Computed values

Crystal	Space group	Case	Functional	Computed band-gap energy [eV]	observed
As2 Mg3 P1 Rb1 Zn1	No. 25	-	SCAN0	2.70	-
S2 Se2 Te1 Zn5	No. 119	-	HSE06	2.09	-
N2 Zr3	No. 166	P = 1.5 GPa	HSE06	0.00	-
Ba1 I6 K1 Rb1 Sn1	No. 146	-	rev-vdW-DF2	2.92	-
Ba1 F5 La1	No. 15	-	WC	6.74	-
Ge1 Si7	No. 25	-	AK13	1.52	-
Mg3 Se5 Zn2	No. 119	+2% axial strain in the [110] direction	HISS	3.38	-
Al2 N1 P1	No. 31	-	HSE06	1.10	-
wurtzite CdSe	-	under biaxial strain of +0.5% in the (10-10) plane	HSE06	1.54	unstrained CdSe (hexagonal, P63mc): band gap 1.7 eV
RbK3Na2Sb2	P3m1	-	WC	0.36	-
Au3 Pb1 Sr2	No. 166	-	HISS	0.00	-
Ba5 S1 Se4	No. 71	-	HSE06	2.86	-
Al1 Ga1 N2	No. 123	-	PBEsol	1.05	-
Al2 Ga1 P3	No. 20	-	evGW0@r2SCAN	2.25	-
Ge2 Mo1 Si2 Ti1	No. 22	-	PBEsol+DMFT	0.00	-
Cu2CdGeTe4	I-42m	on the lattice of Cu2ZnGeTe4	LDA	0.00	-
AgCuZn2	Pmm2	-	r2SCAN	0.00	-
SiSe2	Ibam	at 8 GPa	HSE06+D3	1.90	SiSe2 (phase not stated) at ambient pressure: band gap 2.4 eV
In2S3	C2/m	-	r2SCAN50	4.24	In2S3 (β, I41/amd): band gap 2.0 eV (direct)
Ag2 Be1 S4 Ti1	No. 121	-2% axial strain in the [100] direction	TPSSh	1.67	-
Pt1 Ru3 Y2	No. 166	-	HSE06	0.00	-
C2 Ge3 Sn1	No. 156	under biaxial strain of -1.6% in the (0001) plane	OFR2	0.00	-
Ba1 Ga1 Pd1	No. 129	-	PBEsol	0.00	-
Ag1 Ga2 Li1 Se4	No. 121	-	DD-PBE0+SOC	1.62	Li0.5Ag0.5GaSe2 (alloy, I-42d): band gap 2.2 eV